Calculated properties

GGA-PBE run on yttrium niobium oxide YNbO4 [P-4m2], under 12 GPa finished: calculated bandgap = 1.68 eV; vs measured: YNbO4 (monoclinic fergusonite, C2/c) at ambient pressure: band gap 4.56 eV (powder, 300 K, diffuse reflectance)
GGA-PBEsol run on ruthenium cobalt nickel silicide RuCo2Ni2Si10 [I4mm], (001) plane strained biaxially by -2.25% finished: calculated bandgap = 0.00 eV
GGA-PBE run on Sn3GeO8 [I-42m], using the Zr3GeO8 cell parameters finished: calculated bandgap = 0.60 eV
SCAN run on KLaRu2O6 [P4/mmm] finished: calculated bandgap = 0.00 eV
HSE06@PBE run on trigonal Ge2Sb2Te5, using the Ge2Bi2Te5 cell parameters finished: calculated bandgap = 0.75 eV; vs measured: unstrained Ge2Sb2Te5 (hexagonal, P-3m1): optical gap 0.5 eV
vdW-DF-cx run on CsRbSn2Br6 [P4/mmm] finished: calculated bandgap = 0.67 eV
GGA-PBEsol run on HgBa2Ca2Cu3O8 [P4/mmm], (100) plane strained biaxially by -1.5% finished: calculated bandgap = 0.00 eV
GW (G₀W₀@PBE) run on Al4PAs3 [R3m] (remark: doubtful: the k-mesh, or the interpolation on it, may be too coarse) finished: calculated bandgap = 2.05 eV
revPBE run on lithium copper tungsten oxide Li2CuW2O8 [P-1], -3% strain applied along the [100] axis finished: calculated bandgap = 0.35 eV
HSE06@PBE run on Ge2Bi3SbTe8, two-dimensional crystal, biaxial strain ε_∥ = +3% finished: calculated bandgap = 1.03 eV
GGA-PBE run on L12 NbRu3 [Pm-3m], at 2.5 GPa finished: calculated bandgap = 0.00 eV; vs measured: NbRu3 (phase not stated) at ambient pressure: band gap 0 eV (a metal, no gap)
GGA-PBEsol run on lanthanum yttrium oxide LaYO3 [P3m1], (10-10) plane strained biaxially by -1.5% finished: calculated bandgap = 3.95 eV
PBE0@PBE run on Al12Sb3PAs8 [Cm], (001) plane strained biaxially by +0.5% finished: calculated bandgap = 2.64 eV
GFN1-xTB (tight binding) run on niobium tungsten molybdenum sulfide NbWMo2S8 [P3m1], +1.5% strain applied along the [1-100] axis finished: calculated bandgap = 0.00 eV
PBE0@PBE run on barium lead zirconium oxide BaPbZr2O6 [P4/mmm], -4.5% strain applied along the [110] axis finished: calculated bandgap = 5.37 eV
r²SCAN run on scandium indium gallium oxide Sc2InGaO6 [R3] finished: calculated bandgap = 3.90 eV
DFT-LDA run on Mo2SSe3 [P3m1], (0001) plane strained biaxially by +2% finished: calculated bandgap = 0.40 eV
GW (G₀W₀@PBE) run on cubic CaZrO3, under 6 GPa finished: calculated bandgap = 5.17 eV
HSE run on cobalt fluoride CoF2, two-dimensional crystal finished: calculated bandgap = 5.07 eV
PBE0@PBE run on GaTe, sheet, +1% biaxial strain in its plane finished: calculated bandgap = 2.74 eV
GGA-PBE run on barium aluminum tantalum oxide Ba2AlTaO6 [P4/mmm] finished: calculated bandgap = 0.95 eV
revPBE run on tantalum vanadium nitride Ta2VN3 [Immm] finished: calculated bandgap = 0.00 eV
GW (G₀W₀@LDA) run on C [Fd-3m] finished: calculated bandgap = 5.65 eV; vs measured: band gap 5.47 eV (diamond, undoped)
HSE run on Fe8CN [Fm-3m] finished: calculated bandgap = 0.00 eV
r²SCAN run on cubic perovskite CsCaF3 [Pm-3m], +1.12% [110]/[001] shear strain finished: calculated bandgap = 8.08 eV
GGA-PBE run on titanium yttrium scandium oxide TiYSc2O6 [R32] (remark: doubtful: the gap is so narrow that the bands may be crossed or inverted) finished: calculated bandgap = 0.05 eV
HSE06+D3(BJ)-ATM run on BiNbC2 [P63mc], at 2 GPa finished: calculated bandgap = 0.52 eV
GLLB-SC run on YScGaN3 [P3m1], -1% biaxial strain in the (0001) plane finished: calculated bandgap = 2.35 eV
rSCAN run on platinum telluride Pt3Te2, two-dimensional crystal, biaxial strain ε_∥ = +2% finished: calculated bandgap = 0.00 eV
GGA-PBEsol run on GeHf3O8 [C2], +3.38% [001]/[010] shear strain finished: calculated bandgap = 4.59 eV
HSE06@PBE run on Zr3GeO8 [I-42m], (001) plane strained biaxially by -1.6% finished: calculated bandgap = 6.15 eV
HSE06@PBE run on Ca3WO6 [R-3] finished: calculated bandgap = 5.22 eV; vs measured: Ca3WO6 (P21/c): band gap 3.6 eV (powder, diffuse reflectance)